DFT results

crystal	space group	system	theory	cell volume per atom [Å3/atom]	experiment
C1 N4 Ti3 V2	R3m, #160	-	SevenNet-l3i5 (machine-learned potential)	9	-
molybdenum iridium oxide (Mo₃IrO₈)	R-3, #148	-	PET-OMat-S (machine-learned potential)	11	-
barium zinc oxysulfide	Cmcm, #63	-	PBEsol+U	19	volume 19.47 Å³/atom (240 K, diffraction)
lead silicide (PbSi)	F-43m, #216	-	PET-OMat-S (machine-learned potential)	31	-
yttrium aluminum oxide (YAl₃O₆)	R3, #146	+1.6% [0001] uniaxial strain	r²SCAN	10	-
rock-salt NaCl	-	-	GGA-PBEsol	22	volume 22.43 Å³/atom (diffraction)
Co₃Pd intermetallic	C2/m, #12	-	GGA-PBE	12	-
orthorhombic Ni₃Sb	-	-	MACE-MPA-0 (machine-learned potential)	13	volume 13.02 Å³/atom (diffraction)
NiCu3	Cmmm	at 3 GPa	GGA-PBEsol	11	-
Pb3GeSn2	Imm2	+4.5% biaxial strain in the (010) plane	GGA-PBEsol	38	-
Al4 As1 Sb3	Cmmm, #65	at a pressure of 4 GPa	GGA-PBEsol	20	-
C7 Si6 Sn1	I-4m2, #119	under biaxial strain of +2% in the (001) plane	GGA-PBE	12	-
magnesium zinc chloride (MgZnCl₄)	C2/m, #12	under biaxial strain of +1.6% in the (100) plane	PBE+D3(BJ)	22	-
TiFePb intermetallic	P-62m, #189	at a pressure of 2 GPa	PET-OMat-S (machine-learned potential)	17	-
SnGe3Te4	R-3m	-	GGA-PBEsol	27	-
Be₁₂Fe intermetallic	I4/mmm, #139	-	GGA-PBE	8	-